Computed values

According to DFT (r2SCAN), a sheet of GaS (+1.6% uniaxial strain in its plane, at right angles to a shortest lattice vector) has a conduction band minimum below the vacuum level of 3.77 eV.
At the GW (G0W0@PBE) level, Ge3Si5 [P3m1] (-1.5% biaxial strain in the (0001) plane) shows a calculated direct band gap of 1.440 eV.
According to TPSS, Cs3SbAsI9 [P3m1] has a calculated energy gap of 1.72 eV.
At the PET-OMAD-S+D3(BJ) (machine-learned potential) level, SbSBr [Pnma] (+2% biaxial strain in the (010) plane) shows an energy difference ΔE with respect to the unstrained lattice of 3.136 meV per atom and a mean in-plane stress (negative in compression) of 1.005 GPa.
According to DFT (PBEsol), ZnGaPS [R3m] (-1% biaxial strain in the (0001) plane) has a cell length a of 3.780 Å, a c-axis length of 18.84 Å, a density of 4.233 g cm⁻³, an average nearest-neighbor distance of 2.323 Å, a smallest first-neighbour distance of sulfur of 2.338 Å and a first-shell S bond distance (max.) of 2.342 Å.
According to DFT (PBE), MnFe2CoB2 [Cm] (+1.6% biaxial strain in the (001) plane) has a first-shell B bond distance (max.) of 2.173 Å and a strain perpendicular to the (001) plane of -1.038 %.
According to PBE+D3(BJ), ordered ZnTe0.75S0.25 [P-43m] has a mean atomic volume of 26.1 Å3/atom.
According to DFT (LDA), AgP3 [Pm-3m] (remark: doubtful: it includes the strain energy of another functional's geometry) has a heat of formation of 0.70 eV atom⁻¹. In experiments on AgP3 (phase not stated), the formation enthalpy is -16.5 kcal/mol (298 K).
According to DFT (LDA), Ni8GeSi7 [Pm] has a N(E) within ~0.4 eV of EF of 0.290 states/eV per atom.
According to DFT (PBE), NbZrTiO6 [P3m1] has a heat of formation of -2.84 eV atom⁻¹.
According to DFT (r2SCAN), α-tungsten(VI) oxide [P4/ncc] (+3.6% (001) biaxial strain) has a strain perpendicular to the (001) plane of -1.788 %.
According to DFT (LDA), ordered In0.5Ga2.5NAs2 [Pm] (remark: doubtful: it includes the strain energy of another functional's geometry) has a heat of formation of -0.18 eV atom⁻¹.
According to HSE06@PBE, PbGeSSe [Pmc21] has a calculated energy gap of 1.17 eV.
At the TASK level, 2H-aluminium phosphide shows a calculated energy gap of 2.96 eV. Experiment gives AlP (phase not stated) a band gap of 2.5 eV (at 0 or 4 K).
At the HSEsol level, a sheet of Sc2Se2Te (+2.4% biaxial strain in its plane) shows a calculated direct band gap of 2.385 eV.
At the DFT (PBEsol) level, Nb5Si3 (pentaniobium trisilicide) [I4/mcm] shows a mean atomic volume of 15.8 Å3/atom. When it is measured, the volume is 16.03 Å³/atom (diffraction).
At the PET-OMat-S (machine-learned potential) level, B3 magnesium sulphide shows a bulk elastic modulus of 55 GPa. Experimentally, MgS (Fm-3m) has a bulk modulus of 78.9 GPa.
At the GFN1-xTB (tight binding) level, diamond (carbon) shows a Voigt–Reuss–Hill shear modulus of 508.3 GPa, a Young's modulus E in the Hill approximation of 1155 GPa, a C11 of 1068 GPa, a C12 of 261.2 GPa and a C44 of 593.2 GPa. In experiments on it, the shear modulus is 532.6 GPa (diamond, single crystal, GHz-ultrasonic interferometry), the Young's modulus is 1000 GPa (diamond, type IIa), the C11 is 1079 GPa (cubic, single crystal), the C12 is 125 GPa (cubic, single crystal) and the C44 is 576 GPa (diamond, single crystal, 298 K, adiabatic).
According to GLLB-SC, GeSi3O8 [P-4] (+1% uniaxial strain along [100]) has an electron effective mass of 0.68 m₀.
According to AM05, Fe3PtPd4Ni4 [Pmm2] ([100], [010] shear strain component = +1.5%) has a magnetic moment of 1.13 μB/atom.
According to DFT (r2SCAN), Mg2ScNbO6 [P4/mmm] has a mean atomic volume of 12.5 Å3/atom.
According to DFT (PBE), a two-dimensional crystal of PbGeCTe (-2% in-plane biaxial strain) (remark: doubtful) has an electron work function of 3.00 eV.
According to DFT (PBEsol), Sb [Im-3m] has a mean atomic volume of 25.8 Å3/atom. As measured, Sb (R-3m) has a volume of 30.14 Å³/atom (diffraction).
At the DFT (PBEsol) level, SrFeCO2 [P4/mmm] shows a calculated energy gap of 0.00 eV.